Calculated properties

Q: What does MACE-MPA-0 (machine-learned potential) give for Ti2Co4GeAl (space group P4/mmm)?
A: The volume per atom is 12.3 Å³ per atom.

Q: What does WC give for MgZn2O3 (space group P-3m1)?
A: The volume per atom is 9.6 Å³ per atom.

Task: estimate the vdW-DF3-opt2 result for Rb2CaMgAs2 (space group P-4m2).
Answer: volume per atom 31.1 Å³ per atom

Task: estimate the GGA-PBEsol result for Sc3BiS2 (space group Immm).
Answer: volume per atom 20.1 Å³ per atom

Q: What does MACE-MPA-0 (machine-learned potential) give for Chevrel-phase NpMo6Se8 (space group R-3) (+1.5% biaxial strain parallel to (0001))?
A: The volume per atom is 21.2 Å³ per atom.

Task: estimate the PET-OMat-S (machine-learned potential) result for Sc6CoNi (space group Pmmm) (+2.4% uniaxial strain along [010]).
Answer: volume per atom 20.5 Å³ per atom

Q: What does r²SCAN give for NiCo6Ag (space group P4/mmm) (pressure: 6 GPa)?
A: The volume per atom is 11.3 Å³ per atom.

Task: estimate the WC result for CsCdBiBr6 (space group P312) (remark: doubtful: it relaxed to a cell whose proportions differ from the given one's by over 8%).
Answer: volume per atom 37.3 Å³ per atom

Q: What does r²SCAN give for ScO2 (space group P42/mnm)?
A: The volume per atom is 12.6 Å³ per atom.

Q: What does SevenNet-0 (machine-learned potential) give for ScCuF6 (space group R-3m)?
A: The volume per atom is 10.2 Å³ per atom.

Q: What does GGA-PBEsol give for γ-PbGe4O9?
A: The volume per atom is 12.8 Å³ per atom.
In experiments on PbGe4O9 (C2), the volume is 12.59 Å³/atom (diffraction).

Task: estimate the r²SCAN result for V2AlO6 (space group C2/m).
Answer: volume per atom 12.0 Å³ per atom